DFT results

Cs₂YAgF₆ (space group Fm3̄m) was studied in DFT-PBE, where its lattice constant a equals 9.389 Å, its density equals 4.627 g/cm³, its mean distance to the nearest neighbour equals 2.444 Å, its shortest distance from Ag to its first shell of neighbours equals 2.511 Å and its longest distance from Ag to its first shell of neighbours equals 2.511 Å.
AuMnSb (space group I4̄m2) was studied in DFT-PBE, where its lattice constant a equals 4.583 Å, its lattice constant c equals 6.347 Å, its density equals 9.309 g/cm³ and its mean distance to the nearest neighbour equals 2.787 Å.
CoCuSn2 (space group P-3m1) was studied in DFT-r2SCAN, where its lattice constant a equals 3.998 Å, its lattice constant c equals 5.087 Å, its density equals 8.489 g/cm³, its mean distance to the nearest neighbour equals 2.562 Å, its shortest distance from Co to its first shell of neighbours equals 2.543 Å and its longest distance from Co to its first shell of neighbours equals 2.581 Å.
PbGeCO (space group P3m1) was studied in DFT-r2SCAN, where its lattice constant a equals 3.765 Å, its lattice constant c equals 5.378 Å, its density equals 7.744 g/cm³ and its mean distance to the nearest neighbour equals 2.131 Å.
ordered MnSn₁.₅Ge₀.₅ (space group I4₁/amd) was studied in DFT-PBE, where its lattice constant a equals 4.026 Å and its lattice constant c equals 31.20 Å.
Measurements on CuI (F-43m) at ambient pressure find a density of 5.63 g/cm³ (298 K). Measurements on CuI (marshite, sphalerite type, F-43m) at ambient pressure find a = 6.051 Å (299 K, X-ray diffraction). Within DFT-PBE, gamma-CuI (at 8 GPa) is found to have a lattice constant a of 5.799 Å, a density of 6.485 g/cm³, a mean distance to the nearest neighbour of 2.511 Å, a shortest distance from I to its first shell of neighbours of 2.511 Å, a longest distance from I to its first shell of neighbours of 2.511 Å and a change in volume of -13.20 %.
Ta3VO10 (space group Pm) (at 3 GPa) was studied in DFT (LDA), where its lattice constant a equals 6.472 Å, its lattice constant b equals 3.692 Å, its lattice constant c equals 7.508 Å, its density equals 7.104 g/cm³, its mean distance to the nearest neighbour equals 1.859 Å and its shortest distance from Ta to its first shell of neighbours equals 1.845 Å.
Experiment gives Sr2CrReO6 (Fm-3m) a = 7.815 Å (powder, X-ray diffraction). Within DFT-PBE, Sr₂CrReO₆ (space group Fm3̄m) (remark: doubtful) is found to have a lattice constant a of 7.855 Å, a density of 6.981 g/cm³ and a mean distance to the nearest neighbour of 2.126 Å.